{"compound": "Mo1 Se7 Te1 W3", "space_group": "Cm, No. 8", "method": "optB88-vdW", "remark": "doubtful: the k-points may have missed a band edge, or a crossing of bands", "calculated energy band gap [eV]": 0.88}
{"compound": "C2 Ti1 W1 Zr1", "space_group": "R3m, No. 160", "method": "GGA-PBEsol", "calculated energy band gap [eV]": 0.00}
{"compound": "C1 Li6 Se1", "space_group": "P-6m2, No. 187", "system": "at 3 gigapascals", "method": "GGA-PBEsol", "calculated energy band gap [eV]": 0.00}
{"compound": "CrPb", "space_group": "P63/mmc", "system": "on the lattice of CrSb", "method": "WC", "calculated energy band gap [eV]": 0.00}
{"compound": "Li8GeO6", "space_group": "R-3", "system": "on the lattice of Li8SnO6", "method": "GGA-PBEsol", "calculated energy band gap [eV]": 3.58}
{"compound": "Ga1 In3 O6", "space_group": "R3, No. 146", "system": "+2.4% shear deformation between [0001] and [11-20]", "method": "HSE06@PBE", "calculated energy band gap [eV]": 2.61}
{"compound": "Ge1 Ru2 Si1", "space_group": "P21, No. 4", "system": "ε_[100] = +1.5%, uniaxial", "method": "optB88-vdW", "remark": "doubtful: the gap is so narrow that the bands may be crossed or inverted", "calculated energy band gap [eV]": 0.11, "observed": "unstrained RuSi0.5Ge0.5 (alloy, P213): band gap = 0.2 eV (electrical transport)"}
{"compound": "Cu4ClI3", "space_group": "Cm", "method": "HSE03", "calculated energy band gap [eV]": 2.10}
{"compound": "wurtzite gallium monoarsenide", "system": "+3% biaxial (0001) strain at constant perpendicular cell length", "method": "GGA-PBE", "calculated energy band gap [eV]": 0.00, "observed": "unstrained GaAs (phase not stated): band gap = 1.43 eV (E0 gap)"}
{"compound": "Ba2 O1 Te1", "space_group": "R-3m, No. 166", "method": "HSE06@PBE", "calculated energy band gap [eV]": 1.83, "observed": "Ba2 O1 Te1 (P4/nmm): band gap = 2.93 eV (single crystal, optical absorption edge)"}
{"compound": "Chevrel-phase Mo6PbS8", "system": "+2.4% biaxial (0001) strain at constant perpendicular cell length", "method": "GGA-PBEsol", "calculated energy band gap [eV]": 0.00}
{"compound": "Nb1 O6 Pb2 Ru1", "space_group": "P4/mmm, No. 123", "system": "-2.25% biaxial strain parallel to (001)", "method": "LDA", "calculated energy band gap [eV]": 0.00}
{"compound": "In2SiGeO7", "space_group": "Cm", "method": "HSE06@PBE", "calculated energy band gap [eV]": 4.24}
{"compound": "Al5 As6 In1", "space_group": "P3m1, No. 156", "method": "GGA-PBEsol", "calculated energy band gap [eV]": 0.90}
{"compound": "B1 Ga1 N1 P1", "space_group": "P-6m2, No. 187", "system": "+1.2% biaxial strain parallel to (0001)", "method": "r2SCAN+D3(BJ)", "calculated energy band gap [eV]": 0.45}
{"compound": "Ir1 Os1 Se4", "space_group": "P2/m, No. 10", "system": "at 3 gigapascals", "method": "r2SCAN+rVV10", "calculated energy band gap [eV]": 0.00}
{"compound": "As1 B4 N3", "space_group": "P-6m2, No. 187", "method": "r2SCAN+D3(BJ)", "calculated energy band gap [eV]": 0.22}
{"compound": "Al3 Ga1 O6", "space_group": "R3, No. 146", "method": "HSE", "calculated energy band gap [eV]": 6.40, "observed": "Al3 Ga1 O6 (alloy, R-3c): band gap = 7.88 eV (film, XPS energy-loss onset)"}
{"compound": "sodium rhenate(VII)", "space_group": "I41/a, No. 88", "method": "HSE06@PBE", "calculated energy band gap [eV]": 5.44}
{"compound": "B2 TiRu", "method": "r²SCAN", "calculated energy band gap [eV]": 0.00, "observed": "band gap = 0 eV (B2, a metal, no gap)"}
{"compound": "Ge1 Si1", "space_group": "C2/c, No. 15", "method": "PBE0@PBE", "calculated energy band gap [eV]": 1.67, "observed": "Si0.5Ge0.5 (alloy, amorphous): optical gap = 1.43 eV (film, hydrogenated a-Si,Ge:H, about 50 at.% Ge, magnetron sputtered, Tauc plot)"}
{"compound": "Al2 Li1 Ni1", "space_group": "Fm-3m, No. 225", "system": "keeping the LiIrAl2 lattice", "method": "optB88-vdW", "calculated energy band gap [eV]": 0.00}
{"compound": "NbW3Si8", "space_group": "Cmmm", "method": "TPSS", "calculated energy band gap [eV]": 0.00}
{"compound": "Hf2 S3 Se1", "system": "free-standing 2D crystal, +3% in-plane uniaxial strain perpendicular to the shortest lattice vector", "method": "GGA-PBE", "calculated energy band gap [eV]": 0.98}